Calculated properties

| Crystal | Space group | System | experiment | Functional | Remark | Result |
|---|---|---|---|---|---|---|
| Ba3NiO4 | R-3c | +1% (0001) biaxial strain | - | r2SCAN | - | maximum site-projected spin moment 1.311 μB |
| HfTiVS6 | P3m1 | - | - | rev-vdW-DF2 | - | maximum site-projected spin moment 1.064 μB |
| Ca2MnI6 | P-31m | under 1 GPa pressure | - | r2SCAN+rVV10 | - | maximum site-projected spin moment 4.475 μB |
| CuAs2O6 | P-1 | -2.4% [010] uniaxial strain | - | CAM-B3LYP | - | maximum site-projected spin moment 0.730 μB |
| Ca2CoCuN2 | Pmmm | - | - | BLYP | - | maximum site-projected spin moment 0.997 μB |
| Ti2CrN3 | I4/mmm | -0.75% (001) biaxial strain | - | HSE06 | - | maximum site-projected spin moment 2.558 μB |
| SrCoPdO6 | P-31m | +1% uniaxial strain along [0001] | - | PBEsol | - | maximum site-projected spin moment 1.132 μB; uniaxial stress σ (positive in tension) 0.822 GPa |
| Ag2MnSiS4 | I-42m | parallel spins | - | LDA+U | - | maximum site-projected spin moment 4.447 μB |
| MnNiV2O7 | C2 | -1.5% [001] uniaxial strain | - | HSE06 | not the ground state; doubtful: it relaxed to a cell whose proportions differ from the given one's by over 8% | maximum site-projected spin moment 4.358 μB; total energy per atom referenced to zero strain 0.824 meV/atom; uniaxial stress σ (positive in tension) -1.450 GPa |
| KRuBi2O6 | R3 | -3.6% (0001) biaxial strain | - | HSE06 | - | maximum site-projected spin moment 1.971 μB |
| RbFeO6I | P312 | at 5 GPa | - | PBEsol | - | maximum site-projected spin moment 1.672 μB |
| Pb2RuTaO6 | P4/mmm | - | - | HSEsol | - | maximum site-projected spin moment 0.767 μB |
| MgMnIn4Se8 | R3m | - | - | HSE12s | not the ground state | maximum site-projected spin moment 4.597 μB |
| SrMg2NiF8 | P2/m | magnetic ordering: 120° spiral | - | HSE06 | - | maximum site-projected spin moment 1.767 μB; relative energy E_rel (ferromagnetic start = 0) -0.027 meV per Ni atom |
| grattarolaite (Fe3PO7) | - | - | ordered moment = 4.3 μB (rhombohedral, non-centrosymmetric, powder, for Fe) | WC | not the ground state | maximum site-projected spin moment 4.099 μB |
| MnSeO4 | Cmcm | (001) plane strained biaxially by -2.25%, remaining dimensions unchanged | unstrained MnSeO4 (α, NiSO4 type, Cmcm): ordered moment = 4.76 μB (for Mn, 5 K, neutron diffraction) | revTPSS | - | maximum site-projected spin moment 4.455 μB |
| Pd9NiAg2 | P4/mmm | - | - | TM | doubtful: the k-mesh, or the interpolation on it, may be too coarse | maximum site-projected spin moment 0.944 μB |
| CaFeSi2O6 | C2/c | ferromagnetic (001) planes stacked antiferromagnetically | - | LAK | - | maximum site-projected spin moment 3.671 μB |
| LaCrO3 | Pnma | - | ordered moment = 2.5 μB (orthorhombic perovskite, for Cr, neutron diffraction) | HSE06 | not the ground state | maximum site-projected spin moment 2.811 μB |
| AgFeSnSe4 | Imma | +2% biaxial strain in the (001) plane, other dimensions held | - | HSEsol | - | maximum site-projected spin moment 1.422 μB |
| Na2MnSnTe4 | P-4 | - | - | vdW-DF-cx | - | maximum site-projected spin moment 4.387 μB |
| Ca3MnN3 | Cmcm | - | - | HSE06 | not the ground state | maximum site-projected spin moment 1.966 μB |
| SnMnCrO6 | P312 | - | - | HSE06 | - | maximum site-projected spin moment 2.920 μB |
| La5Ni2Sn4 | Pbam | - | - | PBE | - | maximum site-projected spin moment 0.000 μB |
| monoclinic NiWO4 | - | - | ordered moment = 2.25 μB (single crystal, for Ni, single-crystal neutron diffraction) | LAK | - | maximum site-projected spin moment 1.694 μB |
| ErOH | F-43m | - | - | PBEsol | - | maximum site-projected spin moment 2.816 μB |
| PbMn2SeTe2 | P3m1 | - | - | r2SCAN | not the ground state | maximum site-projected spin moment 4.485 μB |
| Rh4CoSi2 | R-3m | ++− spin pattern | - | HSE12s | - | maximum site-projected spin moment 2.425 μB |
| A15 V3Ga | - | - | - | LDA (VWN) | doubtful | maximum site-projected spin moment 0.000 μB |
| CaCrOF4 | Fdd2 | - | - | r2SCAN | - | maximum site-projected spin moment 2.090 μB |
| DyHO2 | P21/m | on the lattice of SmHO2 | unstrained DyHO2 (monoclinic, P21/m): ordered moment = 9.4 μB (for Dy, 4.2 K) | HSE06 | - | maximum site-projected spin moment 4.941 μB |
| BaSrZrMnO6 | F-43m | parallel spins | - | v2-sregTM | - | maximum site-projected spin moment 2.636 μB |